- Mg$_{3}$CdZn$_{4}$O$_{8}$ [Pm, no. 6], under uniaxial strain of +1% in the [001] direction: DFT-PBEsol mean electron effective mass 0.20 electron masses
- ordered In$_{1.5}$Al$_{0.5}$O$_{3}$ [R3, no. 146], under uniaxial strain of -2.4% in the [0001] direction: DFT-PBEsol mean electron effective mass 0.19 electron masses
- Zn$_{2}$InGaO$_{5}$ [P6$_{3}$/mmc, no. 194]: DFT-PBEsol mean electron effective mass 0.19 electron masses [experiment: electron mass = 0.2 m_e (Seebeck coefficient against carrier density)]
- ordered PbSe$_{0.2}$Te$_{0.8}$ [R$\bar{3}$m, no. 166], uniaxial strain ∥ [11$\bar{2}$0]: -4.5%, transverse dimensions constant: LAK mean electron effective mass 0.15 electron masses